Task: estimate the r2SCAN+rVV10 result for PbBi2O6 (#162).
Answer: volume 15.8 Å³ per atom

Task: estimate the r2SCAN+rVV10 result for Zr5NiAl2 (I4/mcm).
Answer: volume 19.7 Å³ per atom

Q: What does r2SCAN meta-GGA give for VOs3Rh2 (#189)?
A: The volume is 13.7 Å³ per atom.

Q: What does DFT (PBEsol) give for HoCuAl2 (#63)?
A: The volume is 17.4 Å³ per atom.

Task: estimate the r2SCAN meta-GGA result for L21 CuAuZn2.
Answer: volume 14.1 Å³ per atom
Measurements on CuAuZn2 (Fm-3m) find a volume of 14.38 Å³/atom (diffraction).

Task: estimate the r2SCAN+rVV10 result for HfSeI2 (Pnma).
Answer: volume 34.6 Å³ per atom

Q: What does r2SCAN meta-GGA give for Cs2TlBiF6 (#87)?
A: The volume is 23.0 Å³ per atom.
In the lab, Cs2TlBiF6 (Fm-3m) shows a volume of 23.01 Å³/atom (diffraction).

Q: What does HSE06 hybrid DFT give for forsterite (Mg2SiO4)?
A: The volume is 10.3 Å³ per atom.
Experimentally, it has a volume of 10.33 Å³/atom (298 K, diffraction).

Task: estimate the r2SCAN meta-GGA result for CaPd2Ge2 (#139).
Answer: volume 18.8 Å³ per atom

Task: estimate the HSE06 hybrid DFT result for K2(ClF4)(HF2) (P4/mbm).
Answer: volume 15.8 Å³ per atom

Task: estimate the r2SCAN meta-GGA result for cinnabar (HgS) (#154).
Answer: volume 25.3 Å³ per atom
Experimentally, HgS (P3221) has a volume of 23.55 Å³/atom (diffraction).

Q: What does r2SCAN meta-GGA give for ScZnH (P4/mmm)?
A: The volume is 12.5 Å³ per atom.

Task: estimate the r2SCAN meta-GGA result for half-Heusler LiZnP.
Answer: volume 15.5 Å³ per atom
Experiment gives LiZnP (F-43m) a volume of 16.08 Å³/atom (diffraction).

Task: estimate the r2SCAN meta-GGA result for YZrAs2 (#166).
Answer: volume 22.2 Å³ per atom

Task: estimate the vdW-DF-cx result for PbSnS2 (#31).
Answer: volume 25.1 Å³ per atom

Task: estimate the r2SCAN+rVV10 result for NaInTe2 (#166).
Answer: volume 29.7 Å³ per atom
As measured, NaInTe2 (I4/mcm) has a volume of 31.53 Å³/atom (diffraction).

Q: What does r2SCAN+rVV10 give for Na3VSe3S (#161)?
A: The volume is 23.6 Å³ per atom.

Task: estimate the rev-vdW-DF2 result for Pb3InPSe3 (R3m).
Answer: volume 28.9 Å³ per atom

Q: What does r2SCAN+rVV10 give for MnAl2Te4 (#82)?
A: The volume is 31.5 Å³ per atom.

Task: estimate the r2SCAN meta-GGA result for LaNiSiH (P3m1).
Answer: volume 16.1 Å³ per atom

Q: What does r2SCAN meta-GGA give for Lu2MgRu (#123)?
A: The volume is 22.5 Å³ per atom.

Q: What does DFT (PBEsol) give for CaTl2Bi (Fm-3m)?
A: The volume is 29.2 Å³ per atom.

Q: What does r2SCAN+rVV10 give for RbCu3Br4 (#23)?
A: The volume is 27.2 Å³ per atom.

Q: What does DFT (PBEsol) give for TiCoAl5 (#123)?
A: The volume is 15.0 Å³ per atom.